Compound & Space group & System & Functional & Remark & Result & expt. \\
\hline
As1 Ga4 In4 P3 Sb4 & P3m1, #156 & - & GGA-PBE & - & GaInAsSb–GaInPSb mixing energy (P3m1 endmembers as reference) 0.274 meV per atom & - \\
6H-SiC & - & Ga-for-Si substitution (site 1 of 3), 16.7% Ga & GGA-PBE & - & lattice parameter along the a axis 3.107 Å; c-axis lattice parameter 15.56 Å & - \\
Au1 Ni2 & C2/m, #12 & - & GGA-PBEsol & doubtful: it includes the strain energy of another functional's geometry & ΔEf 0.16 eV/atom & - \\
NaLiTa2O6 & R3 & neutral Ta vacancy (site 1 of 2), 40-atom cell & GGA-PBE & - & total spin moment per cell 1 μ_B; maximum spin magnetic moment on a single atom 0.262 μ_B & - \\
Cu2 O1 & Pn-3m, #224 & (111)-oriented surface, 9.8 Å film & PBE+U+D3(BJ) & - & electron affinity 3.82 eV & Cu2 O1 (cuprite, Pn-3m): electron affinity = 3.1 eV (300 K, approximate value) \\
rock-salt TiN & Fm-3m, #225 & (110)-oriented surface, 7.4 Å film & LDA & - & workfunction 3.48 eV & TiN (Fm-3m): work function = 3.75 eV \\
Cd3 Sc1 & P6_3/mmc, #194 & Ta-for-Sc substitution, 1 in 6 & GGA-PBE & - & electronic density of states near the Fermi level (within about 0.4 eV) 0.582 states/eV per atom & - \\
B4 N1 P3 & P-43m, #215 & - & SCAN & - & cell volume per atom 10.1 Å^3/atom & - \\
Au1 Cu1 Sn2 & P-6m2, #187 & (11-20)-oriented surface, 8.5 Å film & GGA-PBEsol & - & workfunction 4.51 eV & - \\
2H-GaP & - & (10-10)-oriented surface, 6.7 Å film & PET-OMAD-S (machine-learned potential) & - & surface energy γ 0.75 J/m^2 & GaP (zinc-blende, F-43m): surface energy = 1.9 J/m² ((110) face) \\
trigonal Se & P3_121, #152 & substitutional I impurity, 1 in 27 & MACE-MPA-0+D3(BJ) (machine-learned potential) & - & substitution energy 0.08 eV & - \\
Ca1 Cr1 O4 & I4_1/amd, #141 & - & r²SCAN & - & cell volume per atom 13.6 Å^3/atom & volume = 13.89 Å³/atom (diffraction) \\
Pb4 S2 Se1 Te1 & C2/m, #12 & (100)-oriented surface, 14.1 Å film & GGA-PBEsol & - & electron affinity 4.26 eV & - \\
Mo1 Si6 W2 & C222, #21 & vanadium-for-Mo substitution, 1 in 4 & GGA-PBE & doubtful: it includes the strain energy of another functional's geometry & substitution energy -0.29 eV & - \\
WMoO4 & Cm & - & r2SCAN+rVV10 & - & theoretical minimum direct band gap 1.518 eV & - \\
Se1 Te3 W2 & Pm, #6 & - & r2SCAN+D3(BJ) & - & ΔEf -0.23 eV/atom & - \\